Calculated properties

Formula & Space group & System & Method & Remark & Result & observed \\
\hline
Rh2NiAl4 & R-3m & -3% biaxial strain in the (0001) plane & r2SCAN & - & mean atomic volume 13.7 Å³ per atom & - \\
C8H16N2O8S2 & P-1 & at 3 GPa & rVV10 & doubtful: the cell isn't fully relaxed & average electron effective mass 3.69 m0 & - \\
SnAgAs & C2 & keeping the AuSnAs lattice & SCAN & - & DOS within ~0.2 eV of E$_{F}$ 0.131 states/eV per atom & - \\
CaLaCu2Pb2 & P-3m1 & - & vdW-DF3-opt1 & - & mean atomic volume 23.6 Å³ per atom & - \\
TiNb2 & Cmcm & -2% biaxial strain in the (100) plane & SevenNet-l3i5 (machine-learned potential) & - & strain energy 4.755 meV per atom; direction-averaged in-plane stress σ$_{ip}$ (positive for tension) -2.112 GPa & - \\
cubic TiSnO$_{3}$ & - & initial space group: Pm-3m & AM05 & doubtful: it includes the strain energy of another functional's geometry & relative total energy (P4mm phase taken as zero) 88.44 meV per atom & - \\
VPt & Pm-3m & on the lattice of TiPt & r2SCAN & - & average nearest-neighbour interatomic distance 2.740 Å; mean distance d$_{avg}$ of the 8 nearest atoms from the V site 2.740 Å & - \\
Sn3GeSi8 & Cm & -2.25% uniaxial strain along [001], other dimensions held & GFN1-xTB (tight binding) & - & strain energy 3.705 meV per atom; uniaxial stress (tension positive) -1.985 GPa & - \\
Ga$_{2}$AuBa & Cmcm & keeping the BaCuGa$_{2}$ lattice & HSE12s & - & calculated band-gap energy 0.00 eV & - \\
AuCs$_{5}$O$_{2}$S & P4/mmm & - & PBEsol & - & real refractive index (193 nm) 1.507; Im(ñ) at 193 nm 0.832; orientationally averaged refractive index in the long-wavelength limit 1.908 & - \\
Mn$_{3}$WTi$_{2}$ & P4/mmm & - & r2SCAN & - & DOS within ~0.2 eV of E$_{F}$ 0.439 states/eV per atom; spin polarization around the Fermi energy -42.66 %; largest atomic spin magnetic moment 1.470 μ_B & - \\
Al$_{4}$In$_{2}$N$_{3}$As$_{3}$ & P3m1 & keeping the Ga$_{2}$Al$_{4}$N$_{3}$As$_{3}$ lattice & TM & - & DOS within ~0.4 eV of E$_{F}$ 0.095 states/eV per atom & - \\
GaCuPd$_{2}$ & P4/mmm & +1.6% equibiaxial strain in (001), other strain components zero & HSE06 & - & DOS within ~0.2 eV of E$_{F}$ 0.153 states/eV per atom; mean Fermi velocity ⟨v$_{F}$⟩ 7.476 10⁵ m/s; strain energy 7.369 meV per atom; direction-averaged in-plane stress σ$_{ip}$ (positive for tension) 5.067 GPa & - \\
Ga$_{2}$In & I4/mmm & +3% equibiaxial strain in (001), other strain components zero & HSE06 & - & DOS within ~0.2 eV of E$_{F}$ 0.391 states/eV per atom; mean Fermi velocity ⟨v$_{F}$⟩ 14.09 10⁵ m/s & - \\
Co3Ni4 & I4/mmm & at 6 GPa & PBEsol & - & magnetization M 1.02 Bohr magnetons per atom & - \\
Hg$_{3}$CdBe$_{3}$S$_{7}$ & R3m & uniaxial [0001] strain of -1% & PBEsol & - & average electron effective mass 0.10 m0 & - \\
Hf5Sb4 & I4/m & on the lattice of Hf5Bi4 & HSE12s & - & calculated band-gap energy 0.00 eV & - \\
FeV & P4/mmm & - & PBEsol & - & mean atomic volume 11.6 Å³ per atom & FeV (Pm-3m): volume 12.32 Å³/atom (diffraction) \\
ordered GaSe$_{0.5}$S$_{0.5}$ & R3m & R3m ordering, 50% unlike pairs & rev-vdW-DF2 & - & enthalpy of formation -0.64 eV/atom & - \\
C$_{24}$H$_{20}$Si & P-42$_{1}$c & - & r²SCAN50 & - & calculated band-gap energy 7.52 eV & - \\
C4H7BrINS2 & Cc & - & r2SCAN & - & mean atomic volume 14.8 Å³ per atom & volume 14.56 Å³/atom (293 K, diffraction) \\
AlCr$_{4}$ & I4/m & - & PET-OMat-S (machine-learned potential) & without LO-TO splitting & ω$_{max}$(Γ) 387 cm-1 & - \\
ZrSnSi2O8 & I-4 & -3% biaxial strain in the (001) plane & MS-B86bl & - & mean atomic volume 9.8 Å³ per atom & - \\
SbP$_{5}$ & Cm & (001) biaxial strain, ε = -1.5% & rev-vdW-DF2 & - & DOS within ~0.2 eV of E$_{F}$ 0.127 states/eV per atom; strain energy 3.871 meV per atom; direction-averaged in-plane stress σ$_{ip}$ (positive for tension) -2.004 GPa & - \\
Pd3In & Pm-3m & +1.6% uniaxial strain along [111], other dimensions held & LDA & - & DOS within ~0.2 eV of E$_{F}$ 0.863 states/eV per atom; mean Fermi velocity ⟨v$_{F}$⟩ 3.370 10⁵ m/s & - \\
ScY$_{3}$O$_{6}$ & R-3 & (10-10) biaxial strain, ε = +0.75% & PBEsol & - & average electron effective mass 0.55 m0 & - \\
Ag$_{2}$KAsO$_{4}$ & I222 & - & PBEsol+U+D3(BJ) & doubtful: the gap is so narrow that the bands may be crossed or inverted & calculated band-gap energy 0.12 eV & - \\
SnSe & I4/m & - & r2SCAN & - & directionally averaged hole effective mass (harmonic mean) 2.167 m0 & SnSe (orthorhombic, Pnma): hole mass 0.15 m_e (density-of-states) \\
ZrHf$_{2}$Ba$_{2}$O$_{8}$ & C2/m & - & evGW0@PBEsol & - & calculated min. direct gap 6.108 eV & - \\
Al$_{2}$GeO$_{2}$ & I4/mmm & keeping the Sc$_{2}$GeO$_{2}$ lattice & BLYP & - & calculated band-gap energy 0.00 eV & - \\
ZnPt$_{6}$Nb & P4/mmm & - & r2SCAN & - & mean atomic volume 15.2 Å³ per atom & - \\
tetragonal CsO2 & I4/mmm & -1.2% biaxial strain in the (001) plane & WC & - & mean Fermi velocity ⟨v$_{F}$⟩ 0.971 10⁵ m/s & - \\